Calculated properties

CaMnBi2 intermetallic (I-4m2, no. 119), under uniaxial strain of +4.5% in the [100] direction / GGA-PBE / theoretical bandgap: 0.00 eV [experimental value: unstrained CaMnBi2 (P4/nmm): band gap = 0 eV (a metal, no gap)]
Ca2 O4 Si1 (P63mc, no. 186) / GGA-PBEsol / mass density: 2.979 g/cm^3 / mean nearest-neighbour (NN) spacing: 1.774 Å / cell length a: 5.438 Å / c: 7.497 Å / minimum distance from Ca to any other atom: 2.002 Å [experimental value: density = 3.053 g/cm³ (α, single crystal, single-crystal diffraction), a = 5.47, c = 7.23 Å (α, single crystal, single-crystal diffraction)]
Ge5 Si3 Sn2 (C2, no. 5) / PET-OMat-S (machine-learned potential) / bulk modulus: 58 GPa
PtFe intermetallic (P4/mmm, no. 123), with the lattice vectors of MnFe / AM05 / theoretical bandgap: 0.00 eV
SrSc2TiO6 (R32) / r²SCAN (remark: doubtful) / directionally averaged hole effective mass (harmonic mean): 1.649 m0
strontium zirconium iridium oxide Sr2ZrIrO6 (P4/mmm, no. 123) / GGA-PBE (remark: doubtful) / net spin moment: 0.06 μ_B/atom
bismuth telluride BiTe (Fm-3m, no. 225), under biaxial strain of +1.5% in the (110) plane / GGA-PBE / average DOS within approximately ±0.2 eV of the Fermi level: 0.842 states/eV per atom / energy relative to the unstrained structure: 1.538 meV atom⁻¹ / average in-plane stress (σxx + σyy)/2 (tensile > 0): 0.604 GPa
CoRuAl2 (P4/mmm) / PET-OMat-S (machine-learned potential) / mean atomic volume: 12.7 Å³ per atom
barium zirconium titanium oxide Ba2ZrTiO6 (Fm-3m, no. 225), initial space group R3m / WC / formation energy: -3.45 eV atom⁻¹
SnS2 (I4/m), +0.75% uniaxial strain along [001] / GGA-PBEsol (remark: doubtful: the gap is so narrow that the bands may be inverted) / electron effective mass m*: 0.15 m0
HfCoGa5 intermetallic (P4/mmm, no. 123) / optB88-vdW / average DOS within approximately ±0.2 eV of the Fermi level: 0.386 states/eV per atom
gold aluminum titanium oxide AuAlTi2O6 (Pmm2, no. 25), under 10 GPa / LDA+U (remark: doubtful) / electron effective mass m*: 1.50 m0
cerium nickel silicide CeNi4Si (Cmmm, no. 65) / GGA-PBE / cell length a: 5.080 Å / unit cell dimension b: 8.156 Å / c: 4.026 Å / mass density: 8.023 g/cm^3 / mean nearest-neighbour (NN) spacing: 2.463 Å / minimum first-shell distance around Ce: 2.766 Å
magnesium cadmium selenide MgCdSe2 (P3m1, no. 156), with the lattice vectors of MgZnSe2 / HSE06@PBE / theoretical bandgap: 2.67 eV
rock-salt AlN, under biaxial strain of -3% in the (001) plane / PET-MAD-S 1.6+D3(BJ) (machine-learned potential) / lowest Γ-point phonon frequency excluding acoustic modes (imaginary reported as negative): 342.2 cm^-1
tantalum oxide Ta2O5 (C2/m, no. 12) / optB88-vdW (remark: doubtful) / directionally averaged hole effective mass (harmonic mean): 1.363 m0
sodium yttrium manganese fluoride Na2YMnF7 (Imma, no. 74) / PBE+U / net spin moment: 0.00 μ_B/atom
SrFe2P2 (I4/mmm) / SevenNet-0 (machine-learned potential) / mean atomic volume: 16.6 Å³ per atom
actinium germanide Ac3Ge (P63/mmc, no. 194) / LAK (remark: doubtful: it includes the strain energy of another functional's geometry) / formation energy: -0.09 eV atom⁻¹
Bi1 In1 Se2 Te1 (R3m, no. 160) / PBEsol+D3 / G_Hill: 19.99 GPa / Hill Young's modulus EH: 53.41 GPa / elastic stiffness coefficient c11: 88.92 GPa / elastic stiffness coefficient c12: 42.22 GPa / elastic stiffness coefficient c13: 41.84 GPa
iron cobalt fluoride FeCoF4 (Cmmm, no. 65) / SevenNet-0 (machine-learned potential) / mean atomic volume: 12.5 Å³ per atom
iron niobium selenide FeNbSe4 (P-6m2, no. 187), under uniaxial strain of +1.5% in the [11-20] direction / rev-vdW-DF2 / mean atomic volume: 20.4 Å³ per atom
S6 Se1 Sn2 Ta1 Te1 V1 (P3m1, no. 156) / rVV10 / net spin moment: 0.10 μ_B/atom
2H-SiGe / HSE06@PBE / theoretical bandgap: 0.96 eV [experimental value: Si0.5Ge0.5 (alloy, amorphous): optical gap = 1.45 eV (film, hydrogenated a-Si,Ge:H, about 50 at.% Ge, glow discharge, Tauc plot)]
zirconium tin sulfide ZrSnS4 (P-4m2, no. 115) / GGA-PBE / elastic stiffness coefficient c11: 84.27 GPa / elastic stiffness coefficient c12: 109.5 GPa / elastic stiffness coefficient c13: 38.68 GPa / elastic stiffness coefficient c33: 78.36 GPa / elastic stiffness coefficient c44: -31.33 GPa
strontium ruthenium tin oxide Sr2RuSnO6 (I4/m, no. 87), under uniaxial strain of -1.2% in the [100] direction / vdW-DF-C09 (remark: not the ground state) / average DOS within approximately ±0.2 eV of the Fermi level: 0.469 states/eV per atom / spin polarisation in the vicinity of the Fermi level: -99.09 % / largest atomic spin magnetic moment: 1.346 μ_B
L10 CoPt (P4/mmm) / SCAN / average DOS within approximately ±0.2 eV of the Fermi level: 0.719 states/eV per atom / spin polarisation in the vicinity of the Fermi level: -58.50 % / largest atomic spin magnetic moment: 2.196 μ_B [experimental value: ordered moment = 1.7 μB (for Co, on a powder)]
YNiPb3 intermetallic (Cmmm, no. 65) / PET-OMat-S (machine-learned potential) (remark: without LO-TO splitting) / highest optical phonon frequency at Γ: 230 cm^-1
Al2 Nb1 O8 Sb1 (Cm, no. 8) / r2SCAN+D3(BJ) / electron effective mass m*: 0.63 m0
lanthanum arsenide LaAs (F-43m, no. 216) / PBEsol+SOC / theoretical bandgap: 1.25 eV
hexagonal BaCoO3, under biaxial strain of +2% in the (0001) plane / GGA-PBEsol / cell length a: 5.727 Å / c: 4.697 Å / mass density: 6.080 g/cm^3 / mean nearest-neighbour (NN) spacing: 2.075 Å / minimum first-shell distance around Ba: 2.870 Å / maximum first-shell bond length around barium: 2.986 Å [experimental value: unstrained BaCoO3 (BaNiO3 type, P63/mmc): density = 6.1 g/cm³; unstrained BaCoO3 (P63/mmc): a = 5.645, c = 4.752 Å (powder)]
indium selenide InSe (I4/mcm, no. 140) / GGA-PBE / mean atomic volume: 29.0 Å³ per atom